* monoclinic ThTi2O6 [C2/c, #15], [010] axis strained uniaxially by -1%: DFT (r2SCAN) a 10.84 Å, unit-cell edge length b 8.508 Å, c lattice constant 5.219 Å, theoretical density 6.447 g/cm³, average nearest-neighbor distance 1.957 Å, shortest Ti nearest-neighbour distance 1.862 Å [lab value: ThTi2O6 (C2/c): a = 10.799, b = 8.57, c = 5.192 Å (single crystal, single-crystal XRD, on the paper's own axes); unstrained ThTi2O6 (α, C2/c): density = 6.462 g/cm³ (synthetic, flux method, X-ray diffraction)]
* trigonal WVS4 [P-3m1, #164], (0001)-plane biaxial strain: +2%: PBE+D3(BJ) lattice strain perpendicular to the (0001) planes -0.703 %
* cubic Zr4CoIr3Sb4 [P-43m, #215]: DFT (LDA) polycrystalline shear modulus in the Voigt-Reuss-Hill approximation 79.91 GPa, Hill-averaged Young's modulus 208.2 GPa, elastic stiffness c11 283.5 GPa, elastic stiffness c12 122.1 GPa, elastic stiffness c44 79.39 GPa
* monoclinic Co2PtIrSi4 [Pm, #6]: DFT (PBEsol) theoretical density 9.949 g/cm³, average nearest-neighbor distance 2.294 Å, a 5.328 Å, unit-cell edge length b 3.222 Å, c lattice constant 6.003 Å, lattice parameter β (conventional cell) 90.15 deg